Simulation summary

As measured, Si2ON2 (Cmc21) has a volume of 11.82 Å³/atom (diffraction). DFT (r2SCAN) predicts that sinoite (Si2ON2) has an average volume per atom of 11.9 Å3/atom.
hybrid DFT (HSE06) predicts that Cs2Pt3S4 in Fmmm has a computed band gap of 2.64 eV.
r2SCAN+rVV10 predicts that tetragonal HfPd7As2 in No. 139 has a bulk modulus of 170 GPa.
DFT (r2SCAN) predicts that tetragonal TlNi2S2 in No. 139 has an E_form of -0.39 eV/atom.